Computed values

| formula | symmetry | case | theory | remark | result | experiment |
|---|---|---|---|---|---|---|
| Pt₂S₂SeTe | #8 | - | r2SCAN+rVV10 | - | ρ 8.957 g/cm^3; average nearest-neighbor distance ⟨dNN⟩ 2.484 Å; a-axis lattice constant 12.01 Å; cell length b 3.740 Å; length of lattice vector c 6.461 Å; angle between the a and c axes of the conventional cell 122.4 degrees | - |
| Pb₂SSe | #156 | - | DFT-r2SCAN | - | directional harmonic mean hole mass ⟨1/mh*⟩⁻¹ 0.321 mₑ | - |
| In₅Zr₄Zn | #123 | - | OFR2 | doubtful: it includes the strain energy of another functional's geometry | formation enthalpy -0.27 eV/atom | - |
| LaSc3O6 | Imm2 | -1% biaxial strain in the (010) plane | DFT-r2SCAN | - | conduction-band effective mass 2.12 mₑ | - |
| SeO2 | P212121 | - | rev-vdW-DF2 | - | directional harmonic mean hole mass ⟨1/mh*⟩⁻¹ 4.107 mₑ | - |
| Au2CoGeS4 | Pmn21 | no spin | DFT-r2SCAN | - | V/N 20.2 Å^3/atom | - |
| LiYTi2O6 | R3 | - | DFT-HSE06 | - | a-axis lattice constant 5.275 Å; length of lattice vector c 13.50 Å; ρ 4.404 g/cm^3; average nearest-neighbor distance ⟨dNN⟩ 1.925 Å; minimum first-shell coordination distance d_min of Y 2.216 Å; d_max from Y to its first coordination shell 2.361 Å | - |
| ScPt7 | Fm-3m | - | PET-OMAD-S (machine-learned potential) | - | incompressibility 244 GPa | - |
| AlScTe₃ | #36 | - | TASK | - | directional harmonic mean hole mass ⟨1/mh*⟩⁻¹ 0.375 mₑ | - |
| C26H28N4O2 | P21/c | at 0.5 GPa | PET-OMat-S+D3(BJ) (machine-learned potential) | - | V/N 8.7 Å^3/atom | C26H28N4O2 (P21/c) at ambient pressure: volume = 9.32 Å³/atom (243 K, diffraction) |
| CuNiCo₂ | #11 | - | DFT-r2SCAN | - | total magnetic moment per atom 1.06 μB per atom | - |
| HfInNaF₆ | #149 | +1% biaxial strain in the (10-10) plane | GLLB-SC | - | calculated band-gap energy 7.66 eV | - |
| Mg₄K₂Cs₂Sb₃As | #107 | - | DFT-r2SCAN | - | incompressibility 20 GPa | - |
| AlGa₂Te₄ | #1 | - | PET-OMat-S (machine-learned potential) | - | formation enthalpy -0.31 eV/atom | - |
| PbCd4Se5 | Imm2 | - | mBJ | - | directional harmonic mean hole mass ⟨1/mh*⟩⁻¹ 2.155 mₑ | - |
| In₂ZnRh₄Fe | #123 | - | DFT-r2SCAN | - | calculated band-gap energy 0.00 eV | - |
| MgSr₄Se₅ | #139 | - | DFT-PBEsol | - | directional harmonic mean hole mass ⟨1/mh*⟩⁻¹ 0.436 mₑ | - |
| PdRh₆Fe | #25 | - | MACE-MPA-0 (machine-learned potential) | not the ground state | incompressibility 223 GPa | - |
| ZnHg₂MgS₄ | #160 | - | DFT-PBEsol | - | calculated band-gap energy 0.53 eV | - |
| CoMgGe | #129 | - | DFT-HSE06 | - | formation enthalpy -0.13 eV/atom | - |
| Ge5Si4C | Imm2 | +3% biaxial strain in the (001) plane | DFT-r2SCAN | - | V/N 19.9 Å^3/atom | - |
| C₂₀H₁₄MnS₁₀ | #2 | - | r2SCAN+rVV10 | - | formation enthalpy 0.00 eV/atom | - |
| IrTi₃ | #123 | - | DFT-r2SCAN | - | V/N 15.4 Å^3/atom | IrTi3 (Pm-3n): volume = 15.64 Å³/atom (diffraction) |
| Al₄GaBP₆ | #8 | +3% uniaxial strain along [010] | DFT-PBEsol | - | V/N 19.1 Å^3/atom | - |